Simulation summary

rVV10 predicts that SnSTe [P-3m1, no. 164] has a theoretical band gap of 0.0 eV.

HSE06 gives TaNb<sub>2</sub>VC<sub>4</sub> (tantalum niobium vanadium carbide) [P3m1, no. 156] (using the TaNb<sub>2</sub>SiC<sub>4</sub> cell parameters) a theoretical band gap of 0.0 eV.

HSE12s gives Ag<sub>4</sub>CuNCl<sub>2</sub> [Immm, no. 71] a theoretical band gap of 1.3 eV.

r²SCAN predicts that the La-Au-Ga compound LaAuGa<sub>6</sub> [P4/mmm, no. 123] ((100) in-plane biaxial strain of -2%) has a theoretical band gap of 0.0 eV.

DSH predicts that Mg<sub>3</sub>NSb [Pm-3m, no. 221] has a theoretical band gap of 1.3 eV. In experiments on Mg3NSb (Pm-3m), the smallest direct gap is 1.3 eV (film, 295 K, optical absorption onset).

HSE06 predicts that CaPb<sub>2</sub>SnTe<sub>4</sub> (calcium lead tin telluride) [P2/m, no. 10] (-1.2% uniaxial deformation along [001]) has a theoretical band gap of 0.9 eV.

HSE06 predicts that the Li-La-Pt-Sn compound LiLaPtSn [F-43m, no. 216] has a theoretical band gap of 0.9 eV.

HSE06 gives HfTi2Li3 [P4/mmm] a theoretical band gap of 0.0 eV.

PBEsol+DMFT gives the Ta-Pd compound TaPd<sub>5</sub> [Cmmm, no. 65] ((010) in-plane biaxial strain of +0.8%) a theoretical band gap of 0.0 eV.

BLYP+D3(BJ) predicts that InAl<sub>4</sub>P<sub>5</sub> (indium aluminum phosphide) [R3m, no. 160] ((0001) in-plane biaxial strain of -0.5%) has a theoretical band gap of 1.2 eV.

r2SCAN+SOC predicts that the Zn-Pd-Cu compound ZnPd<sub>2</sub>Cu [Fm-3m, no. 225] (+1.6% equibiaxial strain in (110), other strain components zero) has a theoretical band gap of 0.0 eV.

rev-vdW-DF2 predicts that Ga<sub>3</sub>Al<sub>2</sub>P<sub>3</sub>Sb<sub>2</sub> [Imm2, no. 44] (-3% equibiaxial strain in (001), other strain components zero) (remark: doubtful: the gap is so narrow that the bands may be crossed or inverted) has a theoretical band gap of 0.1 eV.

SG4 predicts that WRuNi2 [I-4m2] has a theoretical band gap of 0.0 eV.

PBEsol predicts that the Co-Al compound CoAl<sub>4</sub> [I4/mmm, no. 139] has a theoretical band gap of 0.0 eV.

HSE06 predicts that Ga<sub>2</sub>Al<sub>2</sub>P<sub>3</sub>Bi [P3m1, no. 156] has a theoretical band gap of 0.0 eV.

GAM predicts that In<sub>2</sub>Ga<sub>4</sub>NP<sub>4</sub>As [P1, no. 1] has a theoretical band gap of 0.5 eV.